Simulation summary

At the GW (G0W0@PBE) level, GaAl₂N₃ (space group Immm, orthorhombic) (+2% biaxial strain in the (001) plane) shows a theoretical E_gap of 3.50 eV. In experiments on GaAl2N3 (alloy, P63mc), the band gap is 4.87 eV (film, optical transmittance and reflectance).

At the GFN1-xTB (tight binding) level, Sn₂Ge₅C (space group P3m1, trigonal) shows a Hill shear modulus of 14.87 GPa, an aggregate Young's modulus Y (VRH) of 41.80 GPa, a C11 of 91.11 GPa, a C12 of 78.30 GPa, a C13 of 48.06 GPa and a C33 of 131.1 GPa.

According to MACE-MPA-0 (machine-learned potential), Sn3ZrPtS7 (space group I4mm) (remark: without LO-TO splitting) has an ω_max(Γ) of 364 1/cm.

At the PBE level, IrCo₂ (space group P3m1, trigonal) (at 3 GPa) shows a ΔV/V of -1.228 %.

At the PBEsol level, θ-Al₂O₃ (space group C2/m, monoclinic) shows a theoretical E_gap of 4.54 eV. Experiment gives it a band gap of 7.4 eV (θ).

According to PBE+U, CdBeF₄ (space group Cmmm, orthorhombic) has a theoretical direct band gap of 4.008 eV.

At the PBE level, AgCuS (space group Cmcm) (+3% biaxial strain in the (001) plane) shows a cell volume per atom of 19.8 Å³ per atom. When unstrained AgCuS (Cmcm) is measured, the volume is 18.00 Å³/atom (diffraction).

According to PET-OMAD-S (machine-learned potential), Mg3CdO4 (space group Pm-3m) (-2% biaxial strain in the (001) plane) has a cell volume per atom of 10.4 Å³ per atom.

According to r2SCAN, SrLaFeO₄ (space group Cmcm, orthorhombic) has a largest on-site spin moment of 3.970 μ_B. Measurements on SrLaFeO4 (K2NiF4 type, I4/mmm) find an ordered moment of 4.96 μB (single crystal, for Fe).

According to rev-vdW-DF2, CdI2-type PtSe₂ (+0.5% biaxial strain in the (0001) plane) has a cell volume per atom of 20.6 Å³ per atom. As measured, unstrained PtSe2 (P-3m1) has a volume of 20.18 Å³/atom (diffraction).

At the HSE06@PBE level, rock-salt CaS (space group Fm-3m) (at 2 GPa) shows a theoretical direct band gap of 4.425 eV. In experiments on CaS (Fm-3m) at ambient pressure, the smallest direct gap is 5.34 eV.

At the PBE level, InPS₄ (space group I4̄, tetragonal) shows a cell volume per atom of 26.1 Å³ per atom. In the lab, it shows a volume of 23.87 Å³/atom (diffraction).

At the PBEsol level, TaNbO5 (space group Pmc21) (+2.4% biaxial strain in the (010) plane) shows a lowest zone-center optical phonon frequency (negative if imaginary) of 30.16 1/cm, an average ε∞ of 4.151 and a static refractive index n(0) averaged over directions of 2.037.

At the PET-OMat-S (machine-learned potential) level, GeSc₂Se₂Te₂ (space group P1, triclinic) shows a Hill shear modulus of 19.77 GPa, an aggregate Young's modulus Y (VRH) of 46.99 GPa, a maximum zone-centre vibrational frequency of the computational cell of 253.8 1/cm and a total energy with respect to the Imm2-ordered phase of 22.29 meV atom⁻¹.

At the PBE+D3(BJ) level, Ta₄MoS₈ (space group P3̄m1, trigonal) (+2.25% uniaxial strain along [0001]) shows a near-Fermi-level density of states (DOS, window half-width ≈ 0.4 eV) of 0.487 states/eV per atom, a total energy per atom referenced to zero strain of 1.632 meV atom⁻¹ and a uniaxial stress (tension positive) of 1.388 GPa.

According to SevenNet-l3i5 (machine-learned potential), In2GaAlSb4 (space group Pmm2) (remark: without LO-TO splitting) has an ω_max(Γ) of 263 1/cm.